| Crystal | Symmetry | experiment | Method | Result |
|---|---|---|---|---|
| beta-gallium oxide hydroxide | - | GaO(OH) (Pnma): volume 8.22 Å³/atom (293 K, diffraction) | r²SCAN+rVV10 | mean atomic volume 7.8 A^3/atom |
| SrLiB2 | #139 | - | r²SCAN+rVV10 | E_f -0.08 eV/atom |